DFT results

crystal, space group, case, functional, theoretical bandgap [eV], measured
Al2NP, "P3m1, no. 156", -, LDA, 0.0, -
GaB2N2P, I-4m2, +3.6% biaxial strain in the (001) plane, GW (G₀W₀@PBEsol), 1.8, -
indium phosphide InP, -, at 3 GPa, GW (G₀W₀@LDA), 1.5, InP (F-43m) at ambient pressure: band gap 1.34 eV (298 K)
tantalum vanadium carbide TaVC2, "P-3m1, no. 164", -, LDA+SOC, 0.0, -
alpha-AlF3, R-3c, -, PBEsol+D3, 7.7, band gap 11.0 eV (approximate value)
LaAlO3, P-6m2, -, HSE03, 2.7, "LaAlO3 (perovskite, R-3c): band gap 5.6 eV"
CsI, Fm-3m, -, HSE06, 5.1, "CsI (CsCl type, Pm-3m): band gap 6.1 eV (mostly low-temperature values)"
rock-salt CaSe, Fm-3m, -, GW (G₀W₀@PBE), 3.6, band gap 3.85 eV
ZnAl2O4 spinel, Fd-3m, -, revPBE+D3(BJ), 4.2, -
antifluorite K2Se, -, -, HSE06, 3.1, -
InGaN2, R3m, -, GW (G₀W₀@PBE), 0.8, "In0.5Ga0.5N (alloy, wurtzite, P63mc): band gap 1.75 eV (film, 295 K, optical absorption)"
potassium telluride K2Te, "Fm-3m, no. 225", at 4.5 GPa, HSE06@PBE, 3.4, -
c-BAs, -, at 5 GPa, HSE06, 1.8, "BAs (zincblende, F-43m) at ambient pressure: band gap 1.82 eV"
HAlO2, "Pmn21, no. 31", -, GW (G₀W₀@PBE), 8.9, -
yttrium platinum antimonide YPtSb, "F-43m, no. 216", at 1.5 GPa, HSE06@PBE, 0.8, YPtSb (F-43m) at ambient pressure: band gap 0.16 eV (high-temperature resistivity)
zinc-blende ZnSe, F-43m, -, GW (G₀W₀@PBE), 2.4, band gap 2.7 eV (bulk)